Simulation summary

Y4Si2N [I4/mmm, #139]
functional: DFT-r2SCAN
volume: 22.6 Å³/atom

Pb2SeS [C2/m, #12]
functional: DFT (LDA)
volume: 25.8 Å³/atom

YPd2Ga [Fm-3m, #225]
functional: BLYP
volume: 19.3 Å³/atom

Ba2Au3Ga [Pmm2, #25]
functional: PET-OMAD-S (machine-learned potential)
volume: 27.3 Å³/atom

CdPdAu6 [I4/mmm], at 2 GPa
functional: r2SCAN+SOC
volume: 17.0 Å³/atom

Hf2SiO [P63/mmc, #194]
functional: DFT-PBEsol
volume: 14.3 Å³/atom

WCo5 [P-62m, #189]
functional: mBEEF
volume: 11.1 Å³/atom

RbScS2 [P-3m1, #164]
functional: PET-OMAD-S (machine-learned potential)
volume: 23.7 Å³/atom
measured: RbScS2 (R-3m): volume = 23.98 Å³/atom (293 K, diffraction)

silver indium selenide [R-3m, #166], +1.5% biaxial strain in the (11-20) plane
functional: DFT-HSE06
volume: 23.1 Å³/atom
measured: unstrained AgInSe2 (I-42d): volume = 27.00 Å³/atom (diffraction)

Nb3Co2Cu [P-3m1, #164], -2% uniaxial strain along [11-20]
functional: DFT-HSE06
volume: 14.0 Å³/atom

MgHg2Se2Te [Imm2, #44]
functional: DFT-PBEsol
volume: 29.9 Å³/atom

rhombohedral barium bismuthate, +1.6% uniaxial strain along [0001]
functional: DFT-HSE06
volume: 16.5 Å³/atom
measured: unstrained BaBiO3 (R-3): volume = 16.52 Å³/atom (diffraction)

BiInS3 [Cmc21, #36]
functional: PET-OMat-S+D3(BJ) (machine-learned potential)
volume: 26.4 Å³/atom

Zn3Ga2Se6 [R3, #146]
functional: DFT (LDA)
volume: 22.5 Å³/atom

Mg3NiO4 [Pm-3m, #221], -3% uniaxial strain along [110]
functional: DFT-r2SCAN
volume: 9.0 Å³/atom

SrCaAlNbO6 [F-43m, #216]
functional: MACE-MPA-0 (machine-learned potential)
volume: 11.9 Å³/atom

cubic BaNbO3
functional: DFT-HSE06
volume: 13.6 Å³/atom
measured: volume = 13.18 Å³/atom (diffraction)

hexagonal zirconium monoxide
functional: DFT-r2SCAN
volume: 12.9 Å³/atom
measured: ZrO (Fm-3m): volume = 12.33 Å³/atom (diffraction)

ScRu3C [Pm-3m]
functional: optB86b-vdW
volume: 13.3 Å³/atom

PbGe5 [P3m1, #156]
functional: DFT-r2SCAN
volume: 25.8 Å³/atom

HfMoCu [P4/nmm]
functional: DFT-r2SCAN
volume: 16.1 Å³/atom

LaW2Si2C [P4/mmm, #123]
functional: DFT-PBEsol
volume: 16.0 Å³/atom

TiRh2Al [P4/mmm, #123]
functional: PET-MAD-S 1.6 (machine-learned potential)
remark: doubtful: it relaxed to a cell whose proportions differ from the given one's by over 8%
volume: 14.2 Å³/atom

KHgBiBr3Cl3 [P1, #1]
functional: MACE-MPA-0 (machine-learned potential)
volume: 37.4 Å³/atom

SrZrSb [I4/mmm, #139]
functional: DFT-HSE06
volume: 29.7 Å³/atom

InGa3P4 [P3m1, #156]
functional: DFT-r2SCAN
volume: 21.6 Å³/atom

VF2Cl2 [P2/c, #13]
functional: rVV10
volume: 19.0 Å³/atom

NbCoMo4 [Cmm2], +0.8% biaxial strain in the (001) plane
functional: HISS
volume: 14.9 Å³/atom

CoNiCuAl3 [P3m1, #156], +1.6% biaxial strain in the (11-20) plane
functional: DFT-r2SCAN
volume: 12.2 Å³/atom

In5SnSb3Te [P1, #1], -3.6% uniaxial strain along [010]
functional: PET-OMat-S (machine-learned potential)
volume: 36.6 Å³/atom

AgAlSiSe4 [I-4]
functional: DFT-PBEsol
volume: 23.7 Å³/atom

Sn6Se2TeS3 [C2, #5]
functional: DFT-HSE06
remark: doubtful: the cells may differ in a second way, such as a distortion that only some of them made, so their differences needn't come from the stated change
volume: 27.4 Å³/atom